Simulation summary

Q: What does DFT (r2SCAN) give for Mo$_{6}$Fe$_{7}$ mu phase?
A: The largest on-site spin moment (sphere-integrated) is 2.71 μ_B.

Task: estimate the DFT (r2SCAN) result for rhodium chromium germanide (Rh$_{2}$CrGe) (Fm$\bar{3}$m).
Answer: occupation n_4d per Rh atom 8.4, centroid of the occupied Rh 4d PDOS (E$_{F}$ = 0) -3.25 eV, occupation n_3d per Cr atom 4.9, centroid of the occupied Cr 3d PDOS (E$_{F}$ = 0) -1.98 eV, occupation n_4s per Ge atom 1.4 and centroid of the occupied Ge 4s PDOS (E$_{F}$ = 0) -9.98 eV

Task: estimate the r2SCAN+rVV10 result for lithium thallium bismuth bromide (LiTl$_{2}$BiBr$_{6}$) (P2$_{1}$/c).
Answer: occupation n_4p per Br atom 5.4 and band center ε_4p − E$_{VBM}$ of occupied Br states -1.62 eV

Q: What does DFT (r2SCAN) give for mercury indium fluoride (HgIn$_{2}$F$_{2}$) (I4/mmm)?
A: The closest In–F contact distance is 2.43 Å and the closest Hg–In contact distance is 3.43 Å.

Task: estimate the r2SCAN+rVV10 result for C$_{10}$H$_{13}$NO$_{4}$ (P$\bar{1}$).
Answer: electron density-of-states effective mass 2.4 mₑ, CB effective density of states at 300 K 9.5e+19 cm^-3, gap to the next-higher conduction band 0.08 eV, effective mass (holes) 18 mₑ, m*$_{DOS}$,h 12 mₑ and valence-band effective DOS at 300 K 9.9e+20 cm^-3

Task: estimate the DFT (r2SCAN) result for tantalum rhodium boride (Ta$_{2}$RhB$_{2}$) (P4/mbm).
Answer: DOS at E$_{F}$ with SOC 0.51 per eV per atom and binding energy per atom relative to free atoms (SOC included) 7.25 eV per atom

Task: estimate the DFT (r2SCAN) result for calcium platinum silicide (Ca$_{2}$PtSi$_{2}$) (C2/m).
Answer: DOS at E$_{F}$ with SOC 0.33 per eV per atom and binding energy per atom relative to free atoms (SOC included) 4.57 eV per atom

Q: What does DFT (r2SCAN) give for C$_{7}$H$_{12}$ClO$_{6}$P (P$\bar{1}$)?
A: The r²SCAN energy gap without spin-orbit interaction is 4.37 eV.

Q: What does hybrid DFT (HSE06) give for Sr$_{2}$MgSi$_{2}$O$_{7}$ (P2$_{1}$/c)?
A: The calculated minimum vertical gap between the valence and conduction bands is 6.32 eV and the calculated fundamental gap including spin–orbit effects is 6.32 eV.
Experimentally, Sr2MgSi2O7 (P-421m) has an optical gap of 7.0 eV (roughly, between 10 K and room temperature, from the excitation spectra of Eu²⁺).

Task: estimate the DFT (r2SCAN) result for intermetallic YbGa$_{6}$ (P4/nbm).
Answer: Yb 5d partial density of states at the Fermi level per eV per Yb atom 0.48, Yb 4f partial density of states at the Fermi level per eV per Yb atom 0.58, Ga 4s partial density of states at the Fermi level per eV per Ga atom 0.028 and Ga 4p partial density of states at the Fermi level per eV per Ga atom 0.16

Task: estimate the DFT (r2SCAN) result for strontium magnesium copper hydride (SrMgCu$_{2}$H$_{6}$) (C2/c).
Answer: magnitude of e²qQ/h at the Mg site 7.44 MHz, highest NQR transition frequency for Mg 2.17 MHz, V$_{zz}$ at the Cu nucleus 2.64 ×10²¹ V/m², EFG asymmetry (Cu) 0.69, magnitude of e²qQ/h at the Cu site 14.1 MHz and highest NQR transition frequency for Cu 7.57 MHz

Q: What does r2SCAN+rVV10 give for C$_{13}$H$_{19}$NO$_{3}$ (P2$_{1}$)?
A: The volume is 8.0 Å³/atom.